Calculated properties

With r2SCAN+rVV10, we obtain for a Cu<sub>3</sub>VS<sub>4</sub> (100) (P-43m)/BN (110) (F-43m) junction a W<sub>sep</sub> of 0.50 J/m^2.

Calculations on FeO<sub>3</sub> [C2/m] with r2SCAN+U+rVV10 yield a hole effective mass along [001] of 1.3 m0 and a m*<sub>h</sub>,b of 3.3 m0.

Calculations on HgC<sub>10</sub>N<sub>2</sub>H<sub>8</sub>Br<sub>2</sub> [Cmmm] with r2SCAN+rVV10 yield a Hg quadrupolar coupling constant C<sub>Q</sub> (absolute value) of 259 MHz and a maximum mercury nuclear quadrupole resonance (NQR) frequency of 131 MHz.

Calculations on CoIr<sub>3</sub>Ga<sub>4</sub> [I4/mmm] with r2SCAN + spin-orbit coupling yield a μ<sub>orb</sub> of Co (spins ∥ c) of 0.046 μB and a Co orbital magnetic moment (spin quantization axis along [110]) of 0.020 μB.

Calculations on F on Se's site in Ba2OSe [Pmn21] (in the growth that favours it most) with r2SCAN+rVV10 with HSE06 band edges (remark: further charges may be stable) yield a formation energy in the 0 charge state with the Fermi level at the valence band maximum of 0.53 eV.

Calculations on SiO2 on Si(110), graded model with r2SCAN with HSE06 band edges (remark: the glass was annealed by switching bonds; this method missed its lab check) yield a valence band lineup (Si measured from SiO<sub>2</sub>) of 3.62 eV and a barrier from the valence band of Si to the conduction band of SiO<sub>2</sub> of 3.56 eV.

With r2SCAN + spin-orbit coupling, we obtain for Ti4Fe5Zn [P4/mmm] a μ<sub>orb</sub> of Zn (spins ∥ c) of -0.003 μB and a μ<sub>orb</sub> of Zn (spins ∥ a) of -0.002 μB.

Calculations on a SrSnO<sub>3</sub> (010) (Pnma)/CsPbCl<sub>3</sub> (100) (Pm-3m) heterostructure with r2SCAN+rVV10 with HSE06 band edges (remark: this method missed its lab check) yield a conduction band lineup (SrSnO<sub>3</sub> measured from CsPbCl<sub>3</sub>) of -0.26 eV.

With r2SCAN with HSE06 band edges, we obtain for Mo substituting for As in Ag<sub>2</sub>CuAsO<sub>4</sub> [P1] (growth conditions most conducive to defect formation) (remark: further charges may be stable) an E<sub>form</sub> (E<sub>F</sub> at midgap) of 0.45 eV.

Calculations on Ca<sub>3</sub>LaNi<sub>2</sub> [C2/m] with r2SCAN+rVV10 yield a V<sub>zz</sub> at the La nucleus of -5.21 ×10²¹ V/m², an asymmetry parameter η of the La EFG tensor of 0.94, a La quadrupolar coupling constant C<sub>Q</sub> (absolute value) of 26.0 MHz and a maximum lanthanum nuclear quadrupole resonance (NQR) frequency of 5.03 MHz.

With G0W0 from PBE, we obtain for chalcopyrite CuAlSe<sub>2</sub> (using the r²SCAN-relaxed structure) a theoretical E<sub>g</sub>^dir of 2.33 eV. Experiment gives it a band gap of 2.67 eV (295 K).

With HSE06 + spin-orbit coupling, we obtain for Ba<sub>3</sub>AlP<sub>3</sub> [Cmce] an equilibrium electron-hole pair density of the undoped crystal at 600 K of 3.2e+14 cm^-3.

Calculations on the TiB (001) (Pnma)/PbBr<sub>2</sub> (101) (Pnma) interface with r2SCAN+rVV10 with HSE06 band edges (remark: this method failed a lab check: a barrier's change between two metals on one substrate) yield a Schottky barrier to the conduction band of 0.39 eV.

With DFT-r2SCAN, we obtain for Sc<sub>4</sub>AuZnGa<sub>2</sub> [R-3m] a V<sub>zz</sub> at the Au nucleus of 3.90 ×10²¹ V/m², an asymmetry parameter η of the Au EFG tensor of 0.00, an Au quadrupolar coupling constant C<sub>Q</sub> (absolute value) of 51.5 MHz and a maximum gold nuclear quadrupole resonance (NQR) frequency of 25.8 MHz.

With DFT-r2SCAN, we obtain for La<sub>2</sub>OsO<sub>5</sub> [I4/m] an Os quadrupolar coupling constant C<sub>Q</sub> (absolute value) of 1579 MHz and a maximum osmium nuclear quadrupole resonance (NQR) frequency of 789 MHz.

Calculations on MnIr<sub>3</sub> [C2/m] with r2SCAN + spin-orbit coupling yield a μ<sub>orb</sub> of Mn (spins ∥ [−0.20 0.90 1]) of 0.071 μB and a μ<sub>orb</sub> of Mn (spins ∥ [0.14 1 −0.15]) of 0.081 μB.

Calculations on n-type carriers in cotunnite-type CaF<sub>2</sub> with HSE06 + spin-orbit coupling yield a Seebeck coefficient at room temperature and a carrier concentration of 1e+18 cm⁻³ of -414 uV/K, a Seebeck coefficient at room temperature and a carrier concentration of 1e+19 cm⁻³ of -222 uV/K and a Seebeck coefficient at room temperature and a carrier concentration of 1e+20 cm⁻³ of -73 uV/K.

Calculations on Rb<sub>3</sub>Mn<sub>2</sub>SnCl<sub>9</sub> [P-3m1] with r2SCAN + spin-orbit coupling yield a magnetic anisotropy constant K of -0.0052 MJ/m³ and a magnetic anisotropy ΔE of -0.0068 meV per magnetic atom.

With r2SCAN+rVV10 with HSE06 band edges, we obtain for a TlBiS<sub>2</sub> (0001) (R-3m)/HfO<sub>2</sub> (101) (P4<sub>2</sub>/nmc) heterostructure (remark: this method missed its lab check) a conduction band lineup (TlBiS<sub>2</sub> measured from HfO<sub>2</sub>) of -2.46 eV.

With r2SCAN+rVV10 with HSE06 band edges, we obtain for a Se (10-10) (P3<sub>1</sub>21)/BiOF (001) (P4/nmm) heterostructure (remark: this method missed its lab check) a conduction band lineup (Se measured from BiOF) of -0.65 eV.

Calculations on Nb substituting for W in Lu<sub>2</sub>WO<sub>6</sub> [P2<sub>1</sub>2<sub>1</sub>2<sub>1</sub>] (growth conditions most conducive to defect formation) with r2SCAN with HSE06 band edges yield an E<sub>form</sub> (E<sub>F</sub> at midgap) of 0.76 eV.

Calculations on K2LiHgCl5 [Cmc21] with r2SCAN+rVV10 yield a V<sub>zz</sub> at the Hg nucleus of -17.8 ×10²¹ V/m² and an asymmetry parameter η of the Hg EFG tensor of 0.48.

With r2SCAN + spin-orbit coupling, we obtain for GdMg2MnH8 [P-3m1] a μ<sub>orb</sub> of Gd (spins ∥ c) of 0.010 μB, a μ<sub>orb</sub> of Mn (spins ∥ c) of 0.001 μB, a μ<sub>orb</sub> of Gd (spins ∥ a) of 0.025 μB and a μ<sub>orb</sub> of Mn (spins ∥ a) of -0.002 μB.

Calculations on a neutral In vacancy in CuInSeS [I2<sub>1</sub>2<sub>1</sub>2<sub>1</sub>] (indium-rich environment) with DFT-r2SCAN (remark: ends as Cu on In's site beside a vacancy of Cu) yield a defect formation enthalpy ΔH<sub>f</sub> of 1.98 eV.

Calculations on NbMn<sub>2</sub>Ni<sub>9</sub> [P4/mmm] with r2SCAN + spin-orbit coupling yield a μ<sub>orb</sub> of Nb (spins ∥ c) of 0.003 μB, a μ<sub>orb</sub> of Mn (spins ∥ c) of 0.014 μB, a μ<sub>orb</sub> of Nb (spins ∥ a) of 0.003 μB and a μ<sub>orb</sub> of Mn (spins ∥ a) of 0.013 μB.

With r2SCAN + spin-orbit coupling, we obtain for Pd<sub>12</sub>Pt<sub>3</sub>Cu [P4/mmm] a magnetic anisotropy constant K of -0.063 MJ/m³ and a magnetic anisotropy ΔE of -0.0063 meV per magnetic atom.

With DFT-r2SCAN, we obtain for SrAu<sub>2</sub>Al<sub>2</sub> [I4/mmm] a V<sub>zz</sub> at the Au nucleus of 0.92 ×10²¹ V/m² and an asymmetry parameter η of the Au EFG tensor of 0.00.

With r2SCAN + spin-orbit coupling, we obtain for n-type carriers in TlHgAsS<sub>3</sub> [Cmce] a peak relaxation-time-normalized power factor at room temperature of 13 ×10¹⁰ W/(m K² s), a peak relaxation-time-normalized power factor at 600 K of 27 ×10¹⁰ W/(m K² s) and a peak relaxation-time-normalized power factor at 900 K of 37 ×10¹⁰ W/(m K² s).

With r2SCAN + spin-orbit coupling, we obtain for electrons in Mo2TeSe2S [P3m1] (remark: The undoped crystal's own electrons and holes change the coefficient by 10 μV/K or more up to 10²⁰ per cm³ at 300 K, up to 10²⁰ at 600 K and up to 10²⁰ at 900 K, and the second set's often at heavier doping and lower temperature too. Those values, of which some even have their sign reversed, hang on the overlap, and on giving electrons and holes the same relaxation time. r2SCAN can close a real gap. HSE06 gives these bands no gap) a Seebeck coefficient at 600 K and a carrier concentration of 1e+19 cm⁻³ of 7 uV/K and a Seebeck coefficient at 600 K and a carrier concentration of 1e+21 cm⁻³ of -19 uV/K.

With DFT-r2SCAN, we obtain for Y<sub>4</sub>Ag [I4/m] a V<sub>zz</sub> at the Y nucleus of 1.83 ×10²¹ V/m², an asymmetry parameter η of the Y EFG tensor of 0.23, a V<sub>zz</sub> at the Ag nucleus of 1.32 ×10²¹ V/m² and an asymmetry parameter η of the Ag EFG tensor of 0.00.

With r2SCAN with HSE06 band edges, we obtain for W vacancy in La6WO12 [R-3] a charge-state transition level (4+/3+) referenced to the VBM of 0.11 eV.

With DFT-r2SCAN, we obtain for the 197Au Mössbauer resonance in Pr<sub>2</sub>AuP<sub>3</sub> [Pnma] a nuclear quadrupole splitting of Au of 3.97 mm/s, a V<sub>zz</sub> at the Au nucleus of 36.8 ×10²¹ V/m² and an asymmetry parameter η of the Au EFG tensor of 0.32.